Simulation summary

LiBSnO4 (I-4) | MACE-MPA-0+D3(BJ) (machine-learned potential) | ΔE_f -2.2 eV atom⁻¹
Al2ScPd3 (P4/mmm) | BEEF-vdW | ΔE_f -0.8 eV atom⁻¹
Cd4Zn3S6Se (R3m), at 1 GPa | DFT-r2SCAN | computed smallest valence-to-conduction band gap at the same k-point 1.234 eV
KGeH3 (potassium germyl) (P21/m) | DFT-r2SCAN | mean K–neighbor distance (9 nearest neighbors) 2.888 Å
Zr2TaNb5S12 (P1) | DD-RSH-CAM | computed smallest valence-to-conduction band gap at the same k-point 0.981 eV
Li2InGaSe4 (I-4), +3% uniaxial strain along [001], other dimensions held | DFT-PBEsol | lowest optical phonon frequency at Γ (imaginary shown as negative) 63.40 cm-1 | one-third of the trace of the high-frequency dielectric tensor 6.038 | mean long-wavelength refractive index 2.457 | birefringence n_∥ − n_⊥ relative to the optic axis 0.117
Pd2Ni (I4/mmm), uniaxial [001] strain of +3%, laterally clamped | OFR2 | computed energy band gap 0.0 eV
rock-salt TaC (Fm-3m), +4.5% uniaxial strain along [110] | PET-OMAD-S (machine-learned potential) | V/N 11 Å³ per atom; vs measured: unstrained TaC (Fm-3m): volume 11.04 Å³/atom (diffraction)
La4CuIn3 (Pmm2) | DFT-r2SCAN | longest La–X distance (X = first-shell neighbor) 3.989 Å
GeSiO4 (Cmmm) | vdW-DF | V/N 9 Å³ per atom
RbKCa2As2 (P4mm) | vdW-DF3-opt2 (remark: doubtful: it includes the strain energy of another functional's geometry) | ΔE_f -0.9 eV atom⁻¹
In6GaP7 (R3m) | DFT-r2SCAN | crystal density 4.632 g/cm3 | average nearest-neighbor distance 2.512 Å | a-axis length 4.132 Å | lattice parameter c 70.96 Å | ⟨d_NN⟩ (P site, 4-fold coordination) 2.532 Å